[DFT-PBE] marcasite-type FeSe₂ [Pnnm, orthorhombic] (remark: without LO-TO splitting): top optical phonon = 306 cm-1
[PBE+D3(BJ)-ATM] C1 F1 K1 O3 Sr1 [P6̄m2, hexagonal], +4.5% [0001] uniaxial strain (remark: without LO-TO splitting): top optical phonon = 1406 cm-1
[DFT-PBEsol] CdHgSSe [R3m], -1.5% uniaxial strain along [0001] (remark: without LO-TO splitting): top optical phonon = 262 cm-1
[DFT (LDA)] As1 Ga1 In1 P1 [P3m1, trigonal], (0001)-plane biaxial strain: +2.4% (remark: without LO-TO splitting): top optical phonon = 320 cm-1
[PET-OMAD-S (machine-learned potential)] AuCu2Cl3 [P3m1] (remark: without LO-TO splitting): top optical phonon = 311 cm-1
[DFT-PBEsol] As3 Ga3 In1 Sb1 [Amm2, orthorhombic] (remark: without LO-TO splitting): top optical phonon = 254 cm-1
[DFT-PBEsol] B1 In1 N1 P1 [P3m1, trigonal] (remark: without LO-TO splitting): top optical phonon = 928 cm-1
[DFT-r2SCAN] wurtzite AlAs [P63mc] (remark: without LO-TO splitting): top optical phonon = 365 cm-1; vs measured: AlAs (zinc blende, F-43m): highest zone-centre phonon 363 cm⁻¹ (Raman)
[CHGNet 0.3.0 (machine-learned potential)] K2 La2 O10 Sn3 [I4/mmm, tetragonal] (remark: without LO-TO splitting): top optical phonon = 676 cm-1
[DFT-PBEsol] CdI2, sheet, +3% biaxial strain in its plane (remark: without LO-TO splitting): top optical phonon = 136 cm-1
[DFT (LDA)] As1 B1 In1 N1 [P3m1, trigonal] (remark: without LO-TO splitting): top optical phonon = 927 cm-1
[PET-OMat-S (machine-learned potential)] As2 Sr1 V1 [I4/mmm, tetragonal] (remark: without LO-TO splitting): top optical phonon = 294 cm-1